First-principles data

InGaAl2O6 [Cm, monoclinic] (+1.5% equibiaxial strain in (010)) was studied in DFT (PBEsol), where its maximum first-shell Al–neighbour separation r_max equals 2.058 Å and its lattice strain Δd/d0 of the (010) planes equals -0.845 %.
Within PET-OMat-S (machine-learned potential), MgCdHg3Se5 [Imm2, orthorhombic] is found to have a ΔHf of -0.5 eV per atom.
TaW [Cmmm, orthorhombic] was studied in revPBE, where its density of states N(E) averaged over approximately EF ± 0.2 eV equals 0.760 states/eV per atom and its average electron speed at the Fermi level equals 6.304 10⁵ m/s.
Within DFT (PBE), CuInOS [Pmm2] is found to have a ΔHf of -0.7 eV per atom.
Within DFT-LDA, magnesia is found to have a hole effective mass (harmonic mean over directions) of 0.837 m₀.
Within TPSS, Li2CaSi [Pm-3m, cubic] (remark: doubtful: it includes the strain energy of another functional's geometry) is found to have a relative energy vs. Fm-3m ordering of 264.9 meV per atom.
Within RPBE, BaPbF2Cl2 [R-3m] is found to have a volume of 28 Å^3/atom.
Within SevenNet-0 (machine-learned potential), MoMnNi2 [P4/mmm, tetragonal] (remark: not the ground state; doubtful: it relaxed to a cell whose proportions differ from the given one's by over 8%) is found to have a K0 of 142 GPa.
Within DFT (PBE), an ultrathin sheet of zirconium diselenide (+3% in-plane uniaxial strain perpendicular to the shortest lattice vector) is found to have an electron affinity χ of 5.1 eV.
Within DFT (PBE), SbNbO4 [Cmmm, orthorhombic] (remark: doubtful: the gap is so narrow that the bands may be inverted) is found to have a hole effective mass (harmonic mean over directions) of 0.859 m₀.
Within PET-OMat-S+D3(BJ) (machine-learned potential), MgSn2O3 [P2_1/m, monoclinic] (-1.2% uniaxial deformation along [010]) is found to have a strain energy Es of 0.509 meV per atom and a uniaxial stress σ (positive in tension) of -0.694 GPa.
Within SCAN, PbZrO2Se [P4/mmm, tetragonal] (lattice parameters set to BaZrO2Se values) is found to have a calculated bandgap of 1.3 eV.
An ultrathin sheet of Ta2MoS5Se was studied in DFT (PBE) (remark: doubtful), where its ionisation energy equals 5.8 eV.
Gd2Pd6Ga3Al15 [R32, rhombohedral] was studied in PBE+U, where its magnetic moment equals 0.0 μB/atom.
Within PBE0+D3(BJ), TaVO5 [Pmn21] is found to have a calculated lowest direct bandgap of 4.122 eV.
Within r2SCAN meta-GGA, Na2V2O3S3 [R3m, rhombohedral] is found to have a calculated bandgap of 0.0 eV.
Within Stillinger-Weber (force field), Zn2SeTe [P3m1] (+2% biaxial strain in the (10-10) plane) is found to have a volume of 26 Å^3/atom.
AuBiSe2 [P3m1, trigonal] was studied in DFT (PBEsol), where its ΔHf equals 0.0 eV per atom.
Ga4Al4As7Sb [Pm, monoclinic] (-1% uniaxial deformation along [001]) was studied in DFT (PBEsol), where its maximum first-shell As–neighbour separation r_max equals 2.482 Å and its ⟨ε⊥⟩ equals 0.216 %.
Within DFT-LDA, BiRuO3 [R3c, rhombohedral] (+1.6% (0001) biaxial strain, out-of-plane dimension fixed) is found to have a density of states N(E) averaged over approximately EF ± 0.2 eV of 0.664 states/eV per atom, a strain energy Es of 10.73 meV per atom and an average in-plane stress (tensile positive) of 8.356 GPa.
Within BLYP, lanthanum tantalate [P2/c, monoclinic] (under uniaxial strain of +1% in the [001] direction, other dimensions fixed) is found to have a calculated bandgap of 4.0 eV.
A sheet of NbS2 was studied in DFT (PBE), where its workfunction equals 5.3 eV.
Within DFT (PBE), GaAlO3 [R-3, rhombohedral] (-1.5% equibiaxial strain in (0001)) is found to have a lattice strain Δd/d0 of the (0001) planes of 0.895 %.
Within DFT (PBEsol), CuGaS2 [P3m1] (+2% biaxial strain in the (0001) plane, other dimensions held) is found to have a density of states N(E) averaged over approximately EF ± 0.2 eV of 0.145 states/eV per atom, a strain energy Es of 7.894 meV per atom and an average in-plane stress (tensile positive) of 3.338 GPa.
alpha-quartz silicon dioxide [P3_121, trigonal] (+1.5% equibiaxial strain in (0001)) was studied in PET-OMat-S (machine-learned potential), where its volume equals 14 Å^3/atom. In experiments on unstrained SiO2 (P3221), the volume is 12.55 Å³/atom (diffraction).
scandium(III) oxide [Pna2_1, orthorhombic] was studied in r2SCAN meta-GGA, where its calculated density equals 3.717 g/cc, its mean distance to the closest neighbouring atom equals 2.011 Å, its a-axis length equals 5.405 Å, its b-axis length equals 9.173 Å, its unit cell dimension c equals 9.940 Å and its mean radius of the first coordination shell around the scandium site equals 2.115 Å. In the lab, Sc2O3 (cubic, Ia-3) shows a density of 3.86 g/cm³ (293 K).
Within DFT-LDA, Th2Zn17 [R-3m, rhombohedral] (lattice parameters set to Th2Co17 values) is found to have a density of states N(E) averaged over approximately EF ± 0.4 eV of 0.185 states/eV per atom.
Bi7Br3 [C2/m, monoclinic] was studied in PBE+D3(BJ), where its volume equals 33 Å^3/atom.
Within vdW-DF-C09, CdSiAsCl [P3m1] is found to have a volume of 25 Å^3/atom.
Within r2SCAN meta-GGA, Fe4AsPCl2 [P4mm, tetragonal] (FM state) (remark: doubtful: it includes the strain energy of another functional's geometry) is found to have a ΔHf of -0.1 eV per atom.
TiPt3Si4 [Pm, monoclinic] was studied in DFT (PBE), where its density of states N(E) averaged over approximately EF ± 0.2 eV equals 0.569 states/eV per atom.
W2MoS5Se [Cm, monoclinic] (under uniaxial strain of +2% in the [010] direction, other dimensions fixed) was studied in PBE+D3(BJ), where its mean distance to the closest neighbouring atom equals 2.415 Å, its shortest center-to-vertex distance in the W coordination polyhedron equals 2.390 Å and its maximum first-shell W–neighbour separation r_max equals 2.539 Å.